First-principles data

Crystal; Symmetry; Case; measured; Method; Result
ZnCd3S4; I-42m, No. 121; -; -; LDA; theoretical lowest direct band-gap energy E_dir 0.985 eV
hexagonal tungsten silicide; -; under uniaxial strain of +1.6% in the [11-20] direction, other dimensions fixed; -; M06-HF; theoretical lowest direct band-gap energy E_dir 5.808 eV
BeHg3SeTe3; R3m; -; -; HSE06; theoretical lowest direct band-gap energy E_dir 0.182 eV
Lu2In2Se5S; Cm, No. 8; -; -; r²SCAN+D3(BJ); theoretical lowest direct band-gap energy E_dir 0.862 eV
Cs2KZrOF5; I4mm; -; -; RS-DDH; theoretical lowest direct band-gap energy E_dir 8.877 eV
Li3NbO4; I4/mmm; +1.5% biaxial strain in the (110) plane; -; r2SCAN; theoretical lowest direct band-gap energy E_dir 1.660 eV
α-V2O5; Pmmn; +3% biaxial strain in the (100) plane, other dimensions held; unstrained V2O5 (Pmmn): smallest direct gap = 2.3 eV (powder, diffuse reflectance); PBEsol0; theoretical lowest direct band-gap energy E_dir 4.552 eV
Rb3Li2I5; Immm, No. 71; -; -; PBEsol; theoretical lowest direct band-gap energy E_dir 3.542 eV
AgTlGeBr6; P312, No. 149; -; -; HSE06; "theoretical lowest direct band-gap energy E_dir 1.680 eV; harmonic average of the effective mass of holes over crystal directions 0.987 m0; shear modulus (VRH average) 4.11 GPa; E_VRH 11.22 GPa; elastic stiffness constant C11 25.73 GPa; elastic stiffness constant C12 17.34 GPa"
zinc-blende cadmium(II) selenide; -; under uniaxial strain of +2% in the [110] direction, other dimensions fixed; unstrained CdSe (zincblende, F-43m): band gap = 1.7 eV (300 K); r2SCAN; theoretical lowest direct band-gap energy E_dir 0.944 eV
Hg2Mg4SeTe5; P3m1, No. 156; -; -; HSE06; theoretical lowest direct band-gap energy E_dir 0.696 eV
BaV2PdO8; P-3, No. 147; (11-20) biaxial strain, ε = +2%; -; HSE06; theoretical lowest direct band-gap energy E_dir 3.424 eV
K2InBr5; C2, No. 5; -; -; PBEsol; theoretical lowest direct band-gap energy E_dir 2.831 eV
In2C3N6; C2/m; -3% uniaxial strain along [100]; -; B3LYP; theoretical lowest direct band-gap energy E_dir 3.397 eV
2H-molybdenum(IV) telluride; P63/mmc, No. 194; (0001) biaxial strain, ε = -1%; MoTe2 (P63/mmc): smallest direct gap = 1.06 eV (roughly, as the A exciton's energy, at an unstated temperature, by spectroscopic ellipsometry, on exfoliated multilayer flakes); rev-vdW-DF2; theoretical lowest direct band-gap energy E_dir 1.105 eV
Sc7GaN8; Cmmm, No. 65; lattice fixed to that of Sc7InN8; -; HSE06; theoretical lowest direct band-gap energy E_dir 1.379 eV